formula & space group & case & functional & remark & result & observed \\
\hline
Sn2SiGeO8 & Immm & - & DFT (PBEsol) & - & density 6.222 g/cm³; mean nearest-neighbour (NN) spacing 1.863 Å; a-axis lattice constant 6.019 Å; b-axis lattice constant 6.367 Å; unit-cell edge length c 6.492 Å; average distance from Ge to its 6 nearest neighbors 1.924 Å & - \\
NaAlGe & P4/nmm & - & MS2 & - & DOS within ~0.2 eV of E$_{F}$ 0.130 states/eV per atom & - \\
orthorhombic gallium aluminum arsenide (GaAlAs$_{2}$) & #31 & (100) face, 12.2 Å thick film & DFT (LDA) & - & calculated E$_{gap}$ 0.9 eV & - \\
rhombohedral BAlSb$_{2}$ & #160 & - & DFT (PBE) & - & DOS within ~0.4 eV of E$_{F}$ 0.075 states/eV per atom & - \\
rhombohedral tin germanide (SnGe) & #166 & - & DFT (PBEsol) & - & a-axis lattice constant 4.321 Å; unit-cell edge length c 21.18 Å; density 5.568 g/cm³; mean nearest-neighbour (NN) spacing 2.556 Å; shortest distance between non-H atoms 2.465 Å & - \\
6H-zinc sulfide & - & Cl replacing S (Cl$_{\mathrm{S}}$) (site 2 of 3), x_Cl = 16.7% & DFT (PBEsol) & - & calculated width of the largest electronic gap close to E$_{F}$ 0.800 eV; calculated electronic gap between occupied and empty levels 0.000 eV & undoped ZnS (6H, P63mc): band gap 3.84 eV \\
orthorhombic intermetallic MnZnPd$_{2}$ & #47 & (110) face, 9.0 Å thick film & PET-OMat-S (machine-learned potential) & - & surface energy 1.2 J/m^2 & - \\
monoclinic cesium rubidium selenide (Cs$_{3}$RbSe$_{6}$) & #8 & - & HSE06@PBE & - & calculated E$_{gap}$ 1.4 eV & - \\
tetragonal intermetallic CrCo$_{2}$ & #139 & (101) face, 9.5 Å thick film & DFT (PBEsol) & doubtful & WF 4.7 eV & - \\
rhombohedral tungsten molybdenum nitride (WMoN) & #160 & - & DFT (PBEsol) & - & a-axis lattice constant 2.872 Å; unit-cell edge length c 14.89 Å; density 13.76 g/cm³; mean nearest-neighbour (NN) spacing 2.138 Å; shortest interatomic distance d$_{min}$ 2.137 Å & - \\
L10 PdHg & - & (110) face, 12.7 Å thick film & PET-OMAD-S (machine-learned potential) & - & surface energy 1.0 J/m^2 & - \\
PbHgTe2 & R3m & sheet, 3 layers & PBE+D3(BJ) & doubtful & ionization potential (IP) 4.9 eV & - \\
Si2CGe & Cm & - & DFT (PBEsol) & - & a-axis lattice constant 11.59 Å; b-axis lattice constant 3.417 Å; unit-cell edge length c 10.04 Å & - \\
CuPt-ordered Ga2AsSb & R3m & Si substituting for Ga (next to 1 As and 3 Sb), 1 in 14 & DFT (LDA) & doubtful & DOS within ~0.4 eV of E$_{F}$ 0.119 states/eV per atom & - \\
SnGeSi3 & R3m & Sb substituting for Si (site 2 of 6), 1 in 18 & rev-vdW-DF2 & - & DOS within ~0.4 eV of E$_{F}$ 0.135 states/eV per atom & - \\
hexagonal tin molybdenum sulfide (SnMoS$_{4}$) & #187 & neutral Mo vacancy (V$_{\mathrm{Mo}}$), vs. pure elements, 24 atoms/cell & DFT (LDA) & doubtful & energy of formation 6.1 eV & - \\
triclinic barium hafnium zirconium sulfide (Ba$_{4}$HfZr$_{3}$S$_{12}$) & #2 & - & HSE06@PBE & - & calculated E$_{gap}$ 2.1 eV & - \\
As2Se2S & C2/m & - & HSE06+D3(BJ) & doubtful: it includes the strain energy of another functional's geometry & mixing energy relative to As$_{2}$Se$_{3}$ and As$_{2}$S$_{3}$ in the C2/m structure 14.75 meV/atom & - \\
cubic intermetallic Be$_{3}$Mn & #221 & (111) face, 9.3 Å thick film & DFT (PBEsol) & - & mean nearest-neighbour (NN) spacing 2.196 Å; distance between the top and bottom atomic planes of the slab 7.576 Å; shortest interatomic distance d$_{min}$ 2.115 Å & - \\
Li3Sb & P63/mmc & (11-20) surface, 11.4 Å film & DFT (PBE) & - & ionization potential (IP) 4.0 eV & Li3Sb (α, Na3As type, P63/mmc): ionisation energy 3.9 eV (photoemissive threshold) \\
wurtzite cadmium selenide & #186 & (11-20) face, 6.4 Å thick film & DFT (PBE) & - & ionization potential (IP) 5.8 eV & CdSe (P63mc): ionisation energy 6.62 eV (photoemission) \\
monoclinic zinc metastannate & #12 & (100) face, 6.3 Å thick film & HSE06@PBE & - & CBM depth below vacuum 5.4 eV & - \\
Mo2ReS3Se3 & Cm & free-standing 2D crystal, thickness 1 layer & r2SCAN+D3(BJ) & - & cleavage energy 0.4 J/m^2 & - \\
cubic yttrium bismuth selenide (Y$_{3}$BiSe$_{4}$) & #221 & - & DFT (LDA) & doubtful: it includes the strain energy of another functional's geometry & mixing energy relative to BiSe and YSe in the Fm-3m structure 95.53 meV/atom & - \\